Computed values

Task: estimate the r²SCAN+D4 result for MgIn₂SeS₃ [P1] (uniaxially strained by +3.6% along [100]).
Answer: energy difference ΔE with respect to the unstrained lattice 2.447 meV per atom and longitudinal stress in uniaxial tension (+) or compression (−) 0.883 GPa

Q: What does DFT-LDA give for Ca₂AgGaTe₄ [I-42m]?
A: The average electron effective mass is 0.18 m_e.

Q: What does DFT (PBEsol) give for Pb₃CdSTe₃ [R3m]?
A: The θ_D^el is 172.2 K.

Task: estimate the PET-MAD-S 1.6 (machine-learned potential) result for CaInAlS4 [Cmcm].
Answer: incompressibility 55 GPa

Q: What does DFT (PBEsol) give for SrRhSn [P4/nmm]?
A: The average volume per atom is 25 Å3/atom.

Task: estimate the HSE06 hybrid DFT result for Cu₂Ga₂Se₃Te [C2].
Answer: calculated direct gap E_g,dir 1.309 eV

Q: What does WC give for BeZnSi₂Sb₂P₂ [C2]?
A: The orientationally averaged effective hole mass (harmonic average) is 0.189 m_e.

Q: What does DFT (PBEsol) give for Mg₆Ga₃Si₂Ge [C2] (under biaxial strain of -1.6% in the (001) plane) (remark: without LO-TO splitting)?
A: The highest phonon wavenumber at q = 0 (without LO–TO splitting) is 347 1/cm.

Q: What does DFT-LDA give for WMoCuAl₉ [P312]?
A: The density of states within about 0.4 eV of the Fermi energy is 0.473 states/eV per atom.

Task: estimate the PET-OMAD-S (machine-learned potential) result for YRhAu₂ [P4/mmm].
Answer: incompressibility 147 GPa

Task: estimate the DFT (PBEsol) result for SrRh₃Zn₂ [P6/mmm].
Answer: c33 246.7 GPa, c44 63.12 GPa, direction-averaged Drude plasma frequency 3.457 eV, ħω_p,ab 3.341 eV, c-axis unscreened plasma energy 3.677 eV and (ρλ)_avg over directions 13.63 10⁻¹⁶ Ω m²

In experiments on CdS (P63mc), the shear modulus is 15 GPa, the Young's modulus is 42 GPa and the Poisson's ratio is 0.364 (isotropic average of measured elastic constants).
Task: estimate the Stillinger-Weber (force field) result for cubic CdS [F-43m].
Answer: Voigt–Reuss–Hill shear modulus 41.66 GPa, Young's modulus (Voigt–Reuss–Hill average) 101.8 GPa, c11 108.0 GPa, c12 37.56 GPa, c44 46.58 GPa and polycrystalline Poisson's ratio ν (Hill average) 0.222

Task: estimate the HSE06 hybrid DFT result for GaAl₂BN₄ [I-42m].
Answer: calculated bandgap energy 4.4 eV

Q: What does DFT-LDA give for Na₄AuCl₃ [Pm-3m]?
A: The average electron effective mass is 0.46 m_e.

Task: estimate the HSE06+D3(BJ) result for La₄TeSe₃At₄ [Cm].
Answer: average electron effective mass 1.18 m_e

Task: estimate the DFT (PBEsol) result for MnRuAs₄ [P2/m].
Answer: E_f -0.3 eV per atom

Task: estimate the rVV10 result for Ta3PtN [Pm-3m].
Answer: E_f -0.6 eV per atom

Task: estimate the r2SCAN meta-GGA result for HgO₂ [Pa-3] (remark: doubtful).
Answer: d_min(O–first shell) 1.460 angstrom and maximum first-shell bond length around oxygen 1.460 angstrom

Task: estimate the Stillinger-Weber (force field) result for ordered Hg₀.₅Zn₀.₅Se [Pmc2₁].
Answer: average volume per atom 25 Å3/atom

Task: estimate the GFN1-xTB (tight binding) result for Al₄NP₂As [Pmm2].
Answer: θ_D^el 418.3 K

Measurements on Si0.5Ge0.5 (alloy, amorphous) find an optical gap of 1.43 eV (film, hydrogenated a-Si,Ge:H, about 50 at.% Ge, magnetron sputtered, Tauc plot).
Q: What does LC-ωPBE give for zinc blende Si₀.₅Ge₀.₅ (+3.6% equibiaxial strain in (111), other strain components zero)?
A: The calculated bandgap energy is 5.2 eV.

Q: What does HSE06 hybrid DFT give for SrCaCdGa [F-43m]?
A: The E_f is -0.3 eV per atom.

Q: What does GFN1-xTB (tight binding) give for PbSe₂ [I4/mcm] (under biaxial strain of +0.75% in the (001) plane)?
A: The energy difference ΔE with respect to the unstrained lattice is 1.134 meV per atom and the average of the two in-plane principal stresses (tension taken as positive) is 1.050 GPa.

Q: What does DFT (PBEsol) give for BaSrHf₃Se₈ [Cm] (remark: doubtful)?
A: The orientationally averaged effective hole mass (harmonic average) is 0.725 m_e.